Task: estimate the MN15 result for wolframite-type magnesium molybdate.
Answer: calculated largest spacing between adjacent energy levels near the Fermi level 5.803 eV and calculated energy separation between the highest filled and lowest empty states 5.803 eV
When MgMoO4 (C2/m) is measured, the optical gap is 4.97 eV (the energy at which the edge's Urbach tails converge, from 100 to 500 K, by optical absorption, on a single crystal).